DFT results

crystal & symmetry & case & functional & calculated energy band gap [eV] & expt. \\
\hline
As1 S1 Se2 Tl3 & Cm, No. 8 & - & GW (G0W0 from PBE) & 1.23 & - \\
LaIrRhSnP & P4/nmm & (100) surface, 6.2 Å film & HSE06 & 0.00 & - \\
Co2 Ni1 Ta1 (0001) & R3̄m, No. 166 & 12.3 Å film & PBEsol & 0.00 & - \\
Fr3 Lu2 S6 Y1 & C2/m, No. 12 & - & HISS & 3.36 & - \\
Cu2 Ge1 Hg1 S2 Se2 (110) & Fmm2, No. 42 & 5.6 Å film & HSE06 & 1.97 & - \\
Hf2 S2 Se4 Zr1 & C2/m, No. 12 & - & rVV10 & 0.51 & - \\
As1 Cu1 Mg1 & P6₃mc, No. 186 & - & HSEsol & 0.30 & - \\
Au1 Ge1 La2 & Fm3̄m, No. 225 & - & HISS+SOC & 0.00 & - \\
Ba2 Ga1 In1 O5 & Ima2, No. 46 & - & rMS-RPBEl & 1.88 & - \\
Ga2 Nb1 O8 Ta1 & P2, No. 3 & - & HSE06 & 4.88 & - \\
Al1 Pd2 Sc1 Sr1 & I4̄m2, No. 119 & - & HSE06 & 0.00 & - \\
Ag2 As1 Ba2 Sb1 (112̄0) & P6̄m2, No. 187 & 7.0 Å film & HISS & 0.75 & - \\
Cr1 I1 Te2 & C2/m, No. 12 & 2D form, 1 layer & r²SCAN+rVV10 & 1.06 & - \\
Al1 Ga1 Se4 Zn1 & Imma, No. 74 & - & B3PW91 & 1.80 & - \\
NpB₁₂ (neptunium dodecaboride) & Fm3̄m, No. 225 & - & HSE06 & 0.00 & - \\
Co1 Fe1 Sb4 & P2/m, No. 10 & - & HSEsol & 0.00 & - \\
Co3Ni2Ag & P-6m2 & (11-20) surface, 6.4 Å film & PBEsol & 0.00 & - \\
Au3In2Sn & P21/m & (010) surface, 5.8 Å film & r2SCAN & 0.00 & - \\
SrCu2As2 & P4/nmm & - & optPBE-vdW & 0.00 & SrCu2As2 (I4/mmm): band gap = 0 eV (metallic, no gap) \\
Al1 Hf8 & I4/mmm, No. 139 & - & r2SCAN & 0.00 & - \\
Zr4CN3 & P-3m1 & - & HSE12 & 0.00 & - \\
Al1 La1 O1 & P4/nmm, No. 129 & - & r2SCAN & 0.00 & - \\
Pd3 Ti2 V4 & Fmm2, No. 42 & - & HSEsol & 0.00 & - \\
TaNbS5 & C2 & - & GW (G0W0 from PBE) & 0.93 & - \\